Simulation summary

Task: estimate the r2SCAN meta-GGA result for SrCoSi3 [I4mm].
Answer: calculated density 4.57 g/cm^3, energy above the convex hull of competing phases 109 meV atom⁻¹, crystal binding energy relative to isolated atoms 4.46 eV per atom and Fermi-level density of states 0.39 per eV per atom

Task: estimate the r2SCAN meta-GGA result for NiSi3P4 [I-42m, tetragonal].
Answer: wave-like tunneling fraction of the lattice thermal conductivity at room temperature from the Boltzmann transport equation with r2SCAN 0.0 %, ratio of maximum to minimum directional lattice thermal conductivity at room temperature from the Boltzmann transport equation with the r2SCAN functional 1.15, 300 K lattice thermal conductivity (LTC) in the lowest-κ direction from r2SCAN Boltzmann transport calculations 41.98 W/mK, average phonon broadening relative to mode frequency at room temperature from the BTE with the r2SCAN functional 0.4 %, largest eigenvalue of κ_lat (r2SCAN, phonon BTE, T = 300 K) 48.48 W/mK and MFP below which phonons contribute 50% of κ_lat at room temperature (r²SCAN, BTE) 225.8 nm

Q: What does r2SCAN meta-GGA give for Ag3TaTe4 [P-43m]?
A: The calculated density is 6.29 g/cm^3, the energy above the convex hull of competing phases is -51 meV atom⁻¹ and the crystal binding energy relative to isolated atoms is 3.48 eV per atom.

Q: What does DFT (PBEsol) give for ErMg3 [Pm-3m]?
A: The PBEsol orientation-averaged coefficient of linear thermal expansion α at room temperature in the full quasiharmonic approximation is 18.3 ×10⁻⁶ K⁻¹ and the degree of compensation of positive thermal expansion by NTE modes at room temperature, calculated with PBEsol is 0.0 %.

Task: estimate the DD-r²SCANH with spin-orbit coupling result for RbNbWO6 [Cc, monoclinic].
Answer: calculated E_g 5.3 eV

Q: What does phonons alone in PBEsol, at 300 K give for SrPdP [P-6m2, hexagonal]?
A: The electron λ_mfp(300 K) is 6.9 nm.

Q: What does r2SCAN meta-GGA give for Gd2SnO2Br4 [P-3m1, trigonal]?
A: The maximum on-site magnetic moment is 6.85 μ_B, the saturation magnetic polarisation J_s is 0.00 T and the lowest energy among non-FM spin configurations, referenced to FM is -4 meV per magnetic atom.

Task: estimate the r²SCAN+rVV10 result for NaCl-type mercury telluride.
Answer: cell volume per atom 28 A^3/atom
In the lab, HgTe (F-43m) shows a volume of 33.50 Å³/atom (diffraction).